{"formula": "tetragonal Pd5V4", "sg": "No. 139", "xc": "DFT-PBEsol", "density of states within about 0.2 eV of the Fermi level [states/eV per atom]": 1.151, "shear modulus (Hill average) [GPa]": 50.39, "Young's modulus (Hill average) [GPa]": 140.2, "elastic constant C11 [GPa]": 268.1, "elastic constant C12 [GPa]": 180.9, "elastic constant C13 [GPa]": 198.5}
{"formula": "post-perovskite magnesium metagermanate", "xc": "hybrid DFT (HSE06)", "calculated band gap [eV]": 4.80, "expt.": "MgGeO3 (Pbca): optical gap 5.68 eV (polycrystal, 295 K, diffuse reflectance)"}
{"formula": "ZnWO4", "sg": "P2/c", "xc": "HSEsol", "calculated widest gap near the Fermi level [eV]": 4.465, "calculated gap between filled and empty levels [eV]": 4.465}
{"formula": "orthorhombic GeLaNRu2(100) slab", "sg": "No. 63", "case": "slab thickness = 7.9 Å", "xc": "DFT (r2SCAN)", "work function [eV]": 3.71}
{"formula": "triclinic Ga2RaSe6Si", "sg": "No. 1", "xc": "hybrid DFT (HSE06)", "lattice constant a [Å]": 6.541, "lattice constant b [Å]": 6.612, "lattice constant c [Å]": 6.777}
{"formula": "rhombohedral Ag7Ba3Pd2", "sg": "No. 166", "xc": "DFT-PBEsol", "volume [Å³/atom]": 22.2}
{"formula": "monoclinic TaSe3 (tantalum triselenide)", "sg": "No. 11", "case": "Pt_Ta (site 2 of 2), 1 of 8 replaced", "xc": "TM", "remark": "doubtful: it includes the strain energy of another functional's geometry", "substitution energy [eV]": 3.15}
{"formula": "B20 nickel monosilicide", "case": "Cu_Si, 1 of 16 replaced", "xc": "hybrid DFT (HSE06)", "density of states within about 0.4 eV of the Fermi level [states/eV per atom]": 0.206}
{"formula": "cubic Co4HfRu", "sg": "No. 216", "xc": "DFT (r2SCAN)", "lattice constant a [Å]": 6.733, "density [g/cm³]": 11.21, "mean distance to the nearest neighbour [Å]": 2.509, "mean distance from Hf to its 16 nearest neighbours [Å]": 2.821}
{"formula": "trigonal CoNi2PtSi5", "sg": "No. 156", "xc": "DFT (r2SCAN)", "volume [Å³/atom]": 13.3}
{"formula": "monoclinic BaCa8Sr4", "sg": "No. 12", "xc": "OFR2", "density of states within about 0.4 eV of the Fermi level [states/eV per atom]": 1.231}
{"formula": "orthorhombic Al2Sn2Sr3(100) slab", "sg": "No. 71", "case": "slab thickness = 6.7 Å", "xc": "hybrid DFT (HSE06)", "work function [eV]": 3.11}
{"formula": "Ge2Mn3SiZr3", "case": "thin film exposing the (10-10) face, slab thickness of about 11 Å, indexed in the ordered cell, Ge atoms nearest the surface replaced with Sn", "xc": "vdW-DF2", "density of states within about 0.2 eV of the Fermi level [states/eV per atom]": 0.882, "spin polarisation near the Fermi level [%]": -22.89, "largest spin moment on one atom [μB]": 2.571}
{"formula": "PtNiF2", "sg": "R-3m", "xc": "HSE12", "calculated band gap [eV]": 0.00}
{"formula": "tetragonal B2IrLaRu(100) slab", "sg": "No. 119", "case": "slab thickness = 3.9 Å", "xc": "PET-OMat-S (machine-learned potential)", "surface energy [J/m2]": 1.90}
{"formula": "trigonal Ga2SrYZn2(11-20) slab", "sg": "No. 164", "case": "slab thickness = 8.9 Å", "xc": "HISS", "density of states within about 0.2 eV of the Fermi level [states/eV per atom]": 0.399}